With PBEsol, we obtain for O2SiV [R-3m] a volume of 9.5 Å³/atom. Calculations on Cd2Al [Immm] with OFR2 yield a volume of 20.0 Å³/atom. With HSE06, we obtain for Au5CaSi2 [Immm] (+1% uniaxial strain parallel to [010]) a volume of 19.1 Å³/atom. With r2SCAN, we obtain for MgPd4Sb3Sr2 [P-4m2] a volume of 22.8 Å³/atom. Calculations on BaPPt2 [I41/amd] (+3% (110) biaxial strain) with PET-OMat-S (machine-learned potential) yield a volume of 27.3 Å³/atom. With r2SCAN, we obtain for Cd2Nb5 [I4/mmm] a volume of 18.9 Å³/atom. Calculations on STi [P-6m2] (+0.8% (11-20) biaxial strain) with PET-OMAD-S (machine-learned potential) yield a volume of 14.5 Å³/atom. In the lab, unstrained STi (R-3m) shows a volume of 14.86 Å³/atom (diffraction). With HSE06, we obtain for AlMg2NaS3Se [Cm] (-1% (010) biaxial strain) a volume of 23.3 Å³/atom. Calculations on rhombohedral S [R-3] (+2.25% (0001) biaxial strain) with PET-OMAD-S+D3(BJ) (machine-learned potential) (remark: doubtful: it relaxed to a cell whose proportions differ from the given one's by over 8%) yield a volume of 20.5 Å³/atom. Experiment gives unstrained S (R-3) a volume of 23.56 Å³/atom (183 K, diffraction). Calculations on CaO5Pb2 [C2/c] with PBEsol yield a volume of 15.4 Å³/atom. Calculations on FePd2Rh [P4/mmm] (parallel spin configuration) with PBEsol yield a volume of 13.7 Å³/atom. With LAK, we obtain for Mn3Si [Pm-3n] (remark: doubtful) a volume of 15.2 Å³/atom. Experiment gives Mn3Si (Fm-3m) a volume of 11.67 Å³/atom (diffraction). Calculations on Al3As3In4P4 [R3m] with MACE-MPA-0 (machine-learned potential) yield a volume of 25.1 Å³/atom. With MACE-MPA-0 (machine-learned potential), we obtain for FeNi3S4 [P-43m] (+3% (001) biaxial strain) a volume of 17.3 Å³/atom. With MACE-MPA-0 (machine-learned potential), we obtain for AlBiO6Pb2 [Fm-3m] a volume of 13.4 Å³/atom. With r2SCAN, we obtain for Ni3S [C2/m] (at a pressure of 5 GPa) a volume of 11.3 Å³/atom. With r2SCAN, we obtain for Ag6O6Se [R-3] (+1% (11-20) biaxial strain) a volume of 13.8 Å³/atom. With r2SCAN, we obtain for Ge5S2SeTe2 [C2/m] a volume of 22.9 Å³/atom. With PBEsol, we obtain for AlGeTe3 [P21/m] a volume of 29.1 Å³/atom. With r2SCAN, we obtain for Cd3Si2Y2 [C2/m] a volume of 21.5 Å³/atom. With LDA, we obtain for C4Cl4S3 [P-1] (at a pressure of 3 GPa) a volume of 16.5 Å³/atom. Experimentally, C4Cl4S3 (P-1) at ambient pressure has a volume of 21.18 Å³/atom (180 K, diffraction). Calculations on LaFe2CoC [P4/mmm] with r2SCAN yield a volume of 14.0 Å³/atom. With LDA, we obtain for Ag2PtSr [Cmcm] a volume of 20.6 Å³/atom. With r2SCAN+rVV10, we obtain for Cl4MoO [I4] a volume of 22.8 Å³/atom.